Within HSE06 hybrid DFT, Ba3GaO5 (I4/mcm) is found to have a calculated band gap E_g of 0.0 eV.
Within G0W0 with spin-orbit coupling, orthorhombic perovskite SrSnO3 (#62) is found to have a calculated band gap E_g of 4.2 eV. As measured, SrSnO3 (Pnma) has a band gap of 4.27 eV (orthorhombic perovskite, indirect).
MgSn2B2O8 (#2) was studied in HSE06 hybrid DFT, where its calculated band gap E_g equals 4.0 eV.
Cu2HgSiSeS3 (Cm) was studied in an optimally tuned hybrid with spin-orbit coupling, where its calculated band gap E_g equals 1.6 eV.
Within HSE06 hybrid DFT, TmAgTe2 (P-3m1) (remark: 4f levels left out) is found to have a calculated band gap E_g of 1.2 eV.
Si24OSe47 (P1) was studied in HSE06 hybrid DFT, where its calculated band gap E_g equals 2.5 eV.
Within HSE06 hybrid DFT, Ba3PbN (P63/mmc) is found to have a calculated band gap E_g of 0.0 eV.
Within r²SCAN+rVV10, Zr7WN8 (#225) is found to have a calculated band gap E_g of 0.0 eV.
BaYCuTe3 (#63) was studied in HSE06 hybrid DFT, where its calculated band gap E_g equals 1.2 eV.
Li3BN2 (P42/mnm) was studied in HSE06 hybrid DFT, where its calculated band gap E_g equals 4.7 eV.
sulvanite-type Cu3VTe4 was studied in HSE06 hybrid DFT, where its calculated band gap E_g equals 1.1 eV.
Within HSE06+D3, ordered GaSe0.75S0.25 (#186) is found to have a calculated band gap E_g of 1.8 eV.
olivine-type Cd2GeO4 was studied in HSE06 hybrid DFT, where its calculated band gap E_g equals 2.8 eV. Experimentally, it has a band gap of 3.15 eV (powder, photoelectrolysis spectra).
Within an optimally tuned hybrid, SiC6P2H18Cl4 (#14) is found to have a calculated band gap E_g of 7.4 eV.
Within r2SCAN meta-GGA, Pd5Al3 (#139) is found to have a calculated band gap E_g of 0.0 eV.
Y7ScTa24N48 (#8) was studied in r²SCANh, where its calculated band gap E_g equals 1.4 eV.
Sr3Y2Ge3O12 (Ia-3d) was studied in HSE06 hybrid DFT, where its calculated band gap E_g equals 5.0 eV.
La2WN3 (#12) was studied in HSE06 hybrid DFT, where its calculated band gap E_g equals 0.0 eV.
A15 Zr3Au was studied in r2SCAN meta-GGA, where its calculated band gap E_g equals 0.0 eV. When it is measured, the band gap is 0 eV (a metal, no gap).
LaNiAsO (#129) was studied in HSE06 hybrid DFT, where its calculated band gap E_g equals 0.0 eV. Experiment gives it a band gap of 0 eV (ZrCuSiAs type, a metal, no gap).
Within HSE06 hybrid DFT, LuWO4 (P2/c) is found to have a calculated band gap E_g of 1.5 eV.
ZnZrB4C16N16 (#164) was studied in HSE06 hybrid DFT, where its calculated band gap E_g equals 0.0 eV.
Ti3RuO8 (#71) was studied in HSE06 hybrid DFT, where its calculated band gap E_g equals 1.8 eV.
Within HSE06 hybrid DFT, PrO(NO3) (#54) (remark: 4f levels left out) is found to have a calculated band gap E_g of 4.5 eV.